{"compound": "kesterite-type Cu2ZnGeS4", "system": "(100) plane strained biaxially by +2%", "method": "HSE", "V/N [A^3/atom]": 19.2}
{"compound": "ZnGa2SiAs4", "space_group": "I-42m", "system": "(100) plane strained biaxially by +1%", "method": "HISS", "V/N [A^3/atom]": 22.1}
{"compound": "AgRhSnS4", "space_group": "Imma", "method": "r²SCAN", "V/N [A^3/atom]": 20.3}
{"compound": "Rh3AsP", "space_group": "I212121", "system": "(100) plane strained biaxially by +2.4%", "method": "GGA-PBEsol", "V/N [A^3/atom]": 14.7}
{"compound": "K3RbCdAs2", "space_group": "R3m", "method": "r²SCAN", "V/N [A^3/atom]": 39.6}
{"compound": "Ti2Ru2CN", "space_group": "Imm2", "method": "GGA-PBEsol", "V/N [A^3/atom]": 11.6}
{"compound": "PbZn3TeSSe2", "space_group": "Cm", "method": "MACE-MPA-0 (machine-learned potential)", "V/N [A^3/atom]": 26.9}
{"compound": "Ga5As4Sb", "space_group": "R3m", "system": "at 3 GPa", "method": "PET-OMAD-S (machine-learned potential)", "V/N [A^3/atom]": 22.8}
{"compound": "Ba2CaZn", "space_group": "Cmm2", "method": "HISS+SOC", "V/N [A^3/atom]": 45.4}
{"compound": "WRuNi2", "space_group": "P4/mmm", "method": "DFT-LDA", "V/N [A^3/atom]": 12.1}
{"compound": "SnAlSe", "space_group": "P4/nmm", "method": "HSE", "V/N [A^3/atom]": 23.9}
{"compound": "SnHgS2", "space_group": "P-3m1", "method": "GGA-PBEsol", "V/N [A^3/atom]": 25.1}
{"compound": "Sn4HgPbS2Te4", "space_group": "Cm", "method": "N12", "V/N [A^3/atom]": 31.0}
{"compound": "AlLaZnIn2", "space_group": "I4mm", "method": "vdW-DF3-opt1", "V/N [A^3/atom]": 22.7}
{"compound": "YAl2InO6", "space_group": "R-3", "method": "mBEEF", "V/N [A^3/atom]": 12.1}
{"compound": "ordered Hf0.5Zr0.5O2", "space_group": "Cmmm", "system": "at a pressure of 6 GPa", "method": "r²SCAN", "V/N [A^3/atom]": 12.3}
{"compound": "ScAgTe2", "space_group": "P-421m", "method": "r²SCAN", "V/N [A^3/atom]": 26.9}
{"compound": "WCdAl2", "space_group": "I4/mmm", "method": "optB88-vdW", "V/N [A^3/atom]": 16.7}
{"compound": "TiCo2Al3", "space_group": "P4/mmm", "method": "rSCAN", "V/N [A^3/atom]": 12.8}
{"compound": "Nb2Pt3", "space_group": "I4/mmm", "method": "PET-OMat-S (machine-learned potential)", "V/N [A^3/atom]": 16.3}
{"compound": "Na3TaO4", "space_group": "C2/m", "method": "r²SCAN", "V/N [A^3/atom]": 11.8}
{"compound": "Ca3La3Rh3Pd2Pt", "space_group": "C2", "method": "PET-OMat-S (machine-learned potential)", "V/N [A^3/atom]": 23.8}
{"compound": "HfAuPtZn", "space_group": "F-43m", "method": "DFT-LDA", "V/N [A^3/atom]": 16.2}
{"compound": "SBr", "space_group": "Aea2", "system": "at a pressure of 2 GPa", "method": "PET-OMat-S+D3(BJ) (machine-learned potential)", "V/N [A^3/atom]": 24.8, "experiment": "SBr (Aea2) at ambient pressure: volume = 30.02 Å³/atom (diffraction)"}